Computed values

Crystal, Space group, System, Method, Remark, Result, measured
tetragonal chromium vanadium nitride (CrVN2), I4mm, -, DFT (PBEsol), -, E_form -0.57 eV atom⁻¹, -
orthorhombic intermetallic W2Cu3Co3, Amm2, -, PET-OMat-S (machine-learned potential), -, incompressibility 216 GPa, -
trigonal Al3As2Sb, P3m1, +1.5% biaxial strain parallel to (10-10), DFT (PBEsol), -, average electron effective mass 0.09 m_0, -
monoclinic zinc metavanadate (ZnV2O6), C2, at 10 GPa, PET-MAD-S 1.6+D3(BJ) (machine-learned potential), -, volume per atom 10.0 Å3/atom, ZnV2O6 (C2) at ambient pressure: volume = 11.07 Å³/atom (diffraction)
orthorhombic ordered GeZr0.5Hf0.5O3, Pmm2, -, HSE06 hybrid DFT, -, calculated band gap 2.34 eV, -
As2Se3, C2/m, -, revPBE+D3(BJ), -, calculated Eg^dir 0.533 eV, "As2Se3 (phase not stated): smallest direct gap = 2.2 eV (single crystal, optical absorption and photoconduction)"
hexagonal silicon dioxide (SiO2), P6322, "(0001) plane strained biaxially by +2.4%, remaining dimensions unchanged", DFT (PBEsol), -, average electron effective mass 0.58 m_0, "SiO2 (amorphous): electron mass = 0.5 m_e (film, tunnelling effective mass, thermally grown thin oxide, Fowler-Nordheim tunnelling)"
Cl2ORu, -, 2D slab, WC, -, D(E) averaged from about 0.2 eV below to about 0.2 eV above EF 0.255 states/eV per atom, -
trigonal ordered Al0.5In0.5N, P3m1, -, GW (G0W0 from PBEsol), -, calculated Eg^dir 1.780 eV, "Al0.5In0.5N (alloy, wurtzite, P63mc): optical gap = 2.56 eV (film, sputtered on sapphire, degenerate n-type 10^20-10^21 cm-3, Burstein-Moss shifted)"
orthorhombic ordered Ta0.5Nb0.5P, Pmm2, +0.5% [100] uniaxial strain, DFT (PBEsol), -, volume per atom 15.5 Å3/atom, -
orthorhombic hafnium ruthenium vanadium oxide (Hf2RuVO8), Cmm2, -, DFT (PBEsol), -, volume per atom 11.2 Å3/atom, -
monoclinic ordered In0.5Ga0.5AlO3, Cm, -1.5% biaxial strain parallel to (010), DFT (PBEsol), -, volume per atom 10.6 Å3/atom, -
orthorhombic chromium(VI) oxide (CrO3), Ama2, "(001) plane strained biaxially by -3.6%, remaining dimensions unchanged", vdW-DF2, doubtful, harmonic mean of the directional hole effective masses 2.309 m_0, -
hexagonal close-packed nickel, -, FM ordering, DFT (PBE), -, volume per atom 10.8 Å3/atom, "Ni (Fm-3m): volume = 10.94 Å³/atom (293 K, diffraction)"
tetragonal tin cadmium selenide (SnCd2Se3), I4/mmm, +1.2% biaxial strain parallel to (100), DFT (PBE), -, volume per atom 25.4 Å3/atom, -
tetragonal ordered Nb0.5Ta0.5Co, P4/mmm, -, DFT (PBE), -, "bulk resistivity × MFP, basal plane 12.11 10⁻¹⁶ Ω m²", -